Simulation summary

V4AuAsN2 (P-6m2), (11-20) facet, t_film = 6.0 Å by HSE06 hybrid DFT → calculated band gap 0.00 eV
VSe5 (Cmcm) by PBEsol+DMFT → calculated band gap 0.00 eV
LaScZn2 (P4/mmm), (110) facet, t_film = 4.9 Å by HSE06 hybrid DFT → calculated band gap 0.00 eV
Y2Cu2O5 (C2/m), (100) facet, t_film = 22.9 Å by HSE06 hybrid DFT → calculated band gap 0.00 eV
Sr5AgO6 (C2/m) by HSE06 hybrid DFT → calculated band gap 0.00 eV
La2AgSi (P21/m), (010) facet, t_film = 6.6 Å by HSE06 hybrid DFT → calculated band gap 0.00 eV
Pd5Au2Zn2 (C2/m) by r2SCAN+SOC → calculated band gap 0.00 eV
RhNi2Al3 (P4/mmm) by HSE06 hybrid DFT → calculated band gap 0.00 eV
Zr2Ru3PdSi3 (Amm2), (010) surface, 16.3 Å film by HSE06 hybrid DFT → calculated band gap 0.00 eV
BaHg2 (Imma), (110) facet, t_film = 8.6 Å by BEEF-vdW → calculated band gap 0.00 eV
Ta4Co5, thin (100)-oriented layer, parent-cubic {110} orientation, with a thickness of about 12 Å by rev-vdW-DF2 → calculated band gap 0.00 eV
Pt2STe3 (C2/m), 2D sheet, N = 2 layers by rVV10 → calculated band gap 0.00 eV
Ag2GeS3 (Imm2), (100) facet, t_film = 7.6 Å by HSE06 hybrid DFT → calculated band gap 2.41 eV; vs experiment: bulk Ag2GeS3 (Cmc21): band gap = 1.98 eV (optical absorption edge)
SrPdSe2 (Cmcm) by GW (G₀W₀@r2SCAN) → calculated band gap 0.82 eV
GaB4P4Sb (I-4) by B3LYP → calculated band gap 2.28 eV
CsRb4F5 (C2/m), (010) facet, t_film = 6.0 Å by HSE06 hybrid DFT → calculated band gap 5.59 eV
VRuIrGa (F-43m), (110) facet, t_film = 4.2 Å by PBEsol+DMFT → calculated band gap 0.00 eV
TaNbN2 (P-6m2), (11-20) facet, t_film = 8.8 Å by vdW-DF-cx → calculated band gap 0.00 eV
Cd6SSe5 (P31m) by HSE12s → calculated band gap 1.72 eV
Rh2Pd (P-3m1), (0001) surface, 6.6 Å film by WC → calculated band gap 0.00 eV
SnGeSe3 (P21/c) by HSE06 hybrid DFT → calculated band gap 1.48 eV
indium(III) sulfide (Cmc21), 2D sheet, N = 2 layers by HSEsol → calculated band gap 2.50 eV; vs experiment: bulk In2S3 (β, I41/amd): band gap = 2.0 eV
stillwellite-type lead borophosphate by HSE06 hybrid DFT → calculated band gap 6.05 eV
Sc5In2Al (I4/mmm), (100) surface, 8.9 Å film by r2SCAN+D3(BJ)-ATM → calculated band gap 0.00 eV
Ag4Zn5, (100) film, about 8 Å thick ({110} on the underlying cubic axes) by r2SCAN meta-GGA → calculated band gap 0.00 eV
CaLaGaS4 (P21/m) by DFT (PBEsol) → calculated band gap 1.25 eV
Co2Pd4Ni5 (C2/m) by HSE06 hybrid DFT → calculated band gap 0.00 eV
La3RhAl3Sn2 (P-62m) by DFT (PBEsol) → calculated band gap 0.00 eV
AgCu2Sn4, thin (10-11)-oriented layer, film thickness ~7 Å, plane indexed on the ordered lattice by r2SCAN meta-GGA → calculated band gap 0.00 eV
YRhBi2 (C2/m) by HSE06 hybrid DFT → calculated band gap 0.00 eV
Ni7Cu2 (P-31m), (11-20) facet, t_film = 4.3 Å by HSE06 hybrid DFT → calculated band gap 0.00 eV
Cs2TlCl5 (I4mm), (100) facet, t_film = 15.4 Å by HISS+SOC → calculated band gap 4.09 eV